Task: estimate the optB88-vdW result for neutral Li in an interstitial position (Li_i) in titania in Pnma, #62 (24-site supercell, μ_O at the O-rich limit) (remark: doubtful: it includes the strain energy of another functional's geometry).
Answer: formation enthalpy -1.4 eV

Q: What does rVV10 give for SnPbGe2Se4 in Pm, #6 (+2.25% biaxial strain in the (001) plane, indexed on the ordered cell)?
A: The unit-cell parameter a is 4.625 Å, the b-axis lattice constant is 4.242 Å and the c is 11.49 Å.

Task: estimate the GGA-PBE result for Si2GeC in P63mc.
Answer: N(E) within ~0.4 eV of E_F 0.196 states/eV per atom and E_mix (ref. SiC and SiGe, both P63mc) 484.5 meV atom⁻¹

Task: estimate the GGA-PBEsol result for niobium disulphide in P4_2/mnm, #136.
Answer: N(E) within ~0.2 eV of E_F 0.503 states/eV per atom

Q: What does GGA-PBE give for CsInI2 in P-3m1?
A: The formation energy per atom is -1.1 eV/atom.

Q: What does GGA-PBEsol give for PtSeTe in P3m1?
A: The N(E) within ~0.2 eV of E_F is 0.335 states/eV per atom and the avg. Fermi velocity v_F is 5.409 10⁵ m/s.

Q: What does GGA-PBE give for MnPBr in Pca2_1, #29 (remark: not the ground state)?
A: The unit-cell parameter a is 5.838 Å, the b-axis lattice constant is 6.072 Å, the c is 5.773 Å, the theoretical density is 5.382 g/cm^3, the average distance from each atom to its closest neighbor is 2.355 Å and the shortest interatomic distance d_min is 2.242 Å.

Task: estimate the HSE03 result for V substituting for Si (site 1 of 2) in MgZnSi2O6 in R3 (12.5% V).
Answer: calculated E_gap (HOMO-LUMO) 2.946 eV, total magnetic moment per cell 1 μB and maximum site-projected spin moment 0.797 μB

Task: estimate the SevenNet-0 (machine-learned potential) result for the (110) aluminium tantalate surface in C2/m, #12 (t_film = 10.9 Å).
Answer: surface energy σ 0.8 J/m^2

Q: What does PBE+D4 give for the (110) beta-cristobalite silicon dioxide surface in I-42d, #122 (t_film = 12.5 Å)?
A: The EA is 3.9 eV.
Experiment gives SiO2 (amorphous) an electron affinity of 0.9 eV (298 K).

Q: What does HSE06@PBE give for the (001) surface of open-framework Si (Si24) in Cmcm (12.8 Å film, hydrogen-capped)?
A: The calculated lowest direct bandgap is 1.199 eV.
Experimentally, bulk Si (Cmcm) has a smallest direct gap of 1.51 eV (single crystal, optical absorption).

Q: What does GGA-PBEsol give for mercury aluminum indium selenide (HgAlInSe4) in C2, #5?
A: The unit-cell parameter a is 8.346 Å, the b-axis lattice constant is 10.91 Å, the c is 5.902 Å, the theoretical density is 5.753 g/cm^3, the average distance from each atom to its closest neighbor is 2.474 Å and the average distance between In and its 4 nearest neighbours is 2.603 Å.

Task: estimate the PET-OMAD-S (machine-learned potential) result for zinc-blende GaP in F-43m.
Answer: V/N 20 Å³/atom
Experiment gives it a volume of 20.24 Å³/atom (diffraction).

Q: What does GGA-PBE give for Si substituting for Ga in GaAlAsSb in P3m1 (1 in 9) (remark: doubtful)?
A: The ΔE_sub is 1.2 eV.

Q: What does WC give for Ga5P4As in Cm, #8?
A: The electron band mass is 0.08 mₑ.

Task: estimate the GGA-PBE result for the (001) intermetallic MnAu2 surface in I4/mmm, #139 (t_film = 12.9 Å).
Answer: N(E) within ~0.2 eV of E_F 0.499 states/eV per atom, DOS spin polarization near E_F -44.39 % and maximum site-projected spin moment 3.872 μB